palladium diselenide (PdSe2) (Pa-3), (110) in-plane biaxial strain of +1.5%, no out-of-plane cell relaxation | optB86b-vdW | theoretical band gap: 0.0 eV [lab value: unstrained PdSe2 (Pbca): band gap = 0.4 eV (powder, resistivity)]
ScSbSe2Te (R3m) | PBE+D3(BJ) | hole mass (harmonic mean over directions): 0.776 m_e | shear modulus (Hill average): 22.32 GPa | Young's modulus (Hill average): 55.89 GPa | elastic constant C11: 82.76 GPa | elastic constant C12: 26.87 GPa
LiPO2 (P3m1) | r2SCAN+D3(BJ) | volume: 12 Å³ per atom
calcite-type cadmium carbonate, (10-10) in-plane biaxial strain of +1.5%, no out-of-plane cell relaxation | MS2 | theoretical band gap: 2.9 eV
CdMnSe2 (P3m1) | r2SCAN+rVV10 | net magnetic moment: 1.2 μB per atom
MgZnO2 (P3m1), [0001] axis strained uniaxially by -2% | HSE06@PBE | theoretical band gap: 3.5 eV [lab value: MgZnO2 (alloy, P63mc): band gap = 4.5 eV (film)]
alpha-PbO2-type tin dioxide, ε_biax = +1% in the (010) plane | HSE06@PBE | theoretical band gap: 2.8 eV [lab value: SnO2 (Pbcn): band gap = 3.74 eV (film, optical transmission)]
AuTe2I (Pmma), ε_biax = +2.4% in the (001) plane | DFT (r2SCAN) | lattice constant a: 13.30 Å | lattice constant b: 4.192 Å | lattice constant c: 4.705 Å | density: 7.332 g/cm³ | mean distance to the nearest neighbour: 2.925 Å | shortest distance from I to its first shell of neighbours: 3.500 Å [lab value: AuTe2I (Pmma): a = 12.579, b = 4.056, c = 4.741 Å (diffraction, on the paper's own axes)]